According to LDA+U, PbMnTiO4 (I4mm) (remark: doubtful) has a density of electronic states g(E) within roughly 0.2 eV on either side of the Fermi level of 0.340 states/eV per atom and a spin polarization near EF of -56.13 %.
At the SevenNet-l3i5 (machine-learned potential) level, ZrRu3B2 (P6/mmm) shows a formation enthalpy of -0.5 eV per atom.
At the PBE level, GeY2Te4 (I-4m2) shows a mean atomic volume of 33 Å3/atom.
At the Stillinger-Weber (force field) level, ordered Cd0.625Zn0.375Se (Cm) shows a mean atomic volume of 26 Å3/atom.
According to PBE, Al (Fm-3m) has a bulk modulus B of 79 GPa. Experiment gives it a bulk modulus of 75 GPa (adiabatic).
At the PBE level, TiTaNbC3 (P-3m1) (P-3m1 order with 33% unlike pairs) shows a density of electronic states g(E) within roughly 0.4 eV on either side of the Fermi level of 0.312 states/eV per atom.
At the LDA level, ordered Hf0.5Zr0.5O2 (P-4m2) (under biaxial strain of +1.5% in the (001) plane) shows a softest optical mode frequency at q = 0 (negative if unstable) of 87.25 cm^-1.
According to rev-vdW-DF2, CdI2-type HfTe2 has a density of electronic states g(E) within roughly 0.2 eV on either side of the Fermi level of 0.293 states/eV per atom, a mean carrier speed at the Fermi energy of 4.575 10⁵ m/s, a VRH shear modulus G of 22.08 GPa, an isotropic Young's modulus in the Voigt–Reuss–Hill (VRH) scheme of 52.75 GPa, an elastic modulus C11 of 77.02 GPa and an elastic modulus C12 of 14.45 GPa.
According to MACE-MPA-0 (machine-learned potential), Ba3CdSn4O12 (Pmm2) has a formation enthalpy of -2.1 eV per atom.
According to rev-vdW-DF2, CrSSe (P3m1) (+1% biaxial strain in (0001), no Poisson relaxation) has a density of electronic states g(E) within roughly 0.4 eV on either side of the Fermi level of 0.603 states/eV per atom, a spin polarization near EF of 75.38 %, a largest local spin magnetic moment μ_spin of 2.442 μ_B, a strain energy of 1.619 meV atom⁻¹ and an average in-plane stress (tensile positive) of 1.535 GPa.
At the r2SCAN level, ordered In1.5Al0.5BAs3 (Cm) (at 2.5 gigapascals) shows a cell parameter a of 14.87 Å, a length of lattice vector b of 3.861 Å, a unit-cell parameter c of 9.300 Å, a density of 5.454 g/cm^3, a ⟨dNN⟩ of 2.263 Å and a mean first-shell distance at the As site of 2.192 Å.
According to LDA, ordered ReSSe0.5Te0.5 (P3m1) has a density of electronic states g(E) within roughly 0.4 eV on either side of the Fermi level of 0.823 states/eV per atom, a spin polarization near EF of 2.47 % and a largest local spin magnetic moment μ_spin of 0.110 μ_B.
At the PW91 level, MgSnO2 (P4mm) shows a calculated E_gap of 1.7 eV.
At the PBEsol level, AgLi2CuS2 (P-6m2) (remark: doubtful: the gap is so narrow that the bands may be inverted) shows a hole effective mass (harmonic mean over directions) of 0.143 mₑ.
At the PBE+D4 level, AuCu2I3 (P3m1) (uniaxial strain ε = +1.2% along [11-20]) shows a mean atomic volume of 29 Å3/atom.
According to PBEsol, MnFeAl2Sn2 (P-4m2) (under biaxial strain of -2.4% in the (001) plane) has a relative change in the (001) interplanar spacing of 1.464 %.
According to RPBE, In2Al2SbAs3 (Pm) (remark: doubtful) has a hole effective mass (harmonic mean over directions) of 0.134 mₑ.
At the SevenNet-0 (machine-learned potential) level, Cd2AsCl (P3m1) shows a formation enthalpy of -0.4 eV per atom.
According to PBEsol, CuAu-type In0.5Ga0.5As (at 6 gigapascals) has a mean atomic volume of 23 Å3/atom.
According to PBEsol, M'-type GdTaO4 (under biaxial strain of +3% in the (001) plane) has a distance from O to its farthest first-shell neighbor of 2.003 Å and a relative change in the (001) interplanar spacing of -2.061 %.
At the EAM (force field) level, PtCu4Al2 (R3m) shows a bulk modulus B of 98 GPa.
At the PBEsol level, ordered GaP0.5As0.5 (P3m1) (at 1.5 gigapascals) shows a softest optical mode frequency at q = 0 (negative if unstable) of 60.02 cm^-1.
According to LDA, ordered Si0.5Ge0.5F4 (C2/m) (remark: doubtful: it relaxed to a cell whose proportions differ from the given one's by over 8%) has a formation enthalpy of -2.9 eV per atom.
According to MACE-MPA-0 (machine-learned potential), B2 IrAl has a formation enthalpy of -1.0 eV per atom. Measurements on IrAl (Pm-3m) find a formation enthalpy of -185 kJ/mol (give or take 0.018, by direct synthesis calorimetry).
At the PBE level, layered perovskite Sr2MoO4 shows a density of electronic states g(E) within roughly 0.2 eV on either side of the Fermi level of 0.373 states/eV per atom.
According to RPBE+D3, CuAu-I Ga0.5Al0.5As (uniaxial strain ε = +2% along [001]) has a mean atomic volume of 24 Å3/atom.
According to PBE, fcc Fe (remark: not the ground state) has a density of electronic states g(E) within roughly 0.2 eV on either side of the Fermi level of 1.469 states/eV per atom, a mean carrier speed at the Fermi energy of 3.752 10⁵ m/s, a spin polarization near EF of 16.60 %, a VRH shear modulus G of 139.7 GPa, an isotropic Young's modulus in the Voigt–Reuss–Hill (VRH) scheme of 343.7 GPa and an elastic modulus C11 of 336.3 GPa. Experimentally, it has a Young's modulus of 120 GPa (austenite (fcc), 1185 K, dynamic technique) and a C11 of 154 GPa (γ (fcc), single crystal, 1428 K, adiabatic, approximate). Experimentally, Fe (Im-3m) has a shear modulus of 83 GPa (298 K).
According to PBE+U, GdPd9P5 (P63/mmc) has a formation enthalpy of -0.5 eV per atom.
At the LDA level, Mg2SiO4 (P-3m1) (uniaxial strain ε = +2% along [0001]) shows a mean atomic volume of 10 Å3/atom. When unstrained Mg2SiO4 (Pnma) is measured, the volume is 10.34 Å³/atom (diffraction).
According to PBEsol, CdMnSeTe (R3m) (no spin) has a mean atomic volume of 24 Å3/atom.
At the PBEsol level, a 2D slab of W2MoSe6 (in the W2MoS6 lattice) shows an ionization potential of 5.1 eV.
At the PBE+D3(BJ) level, VSnSSe3 (P3m1) shows a net spin moment of 0.2 Bohr magnetons per atom.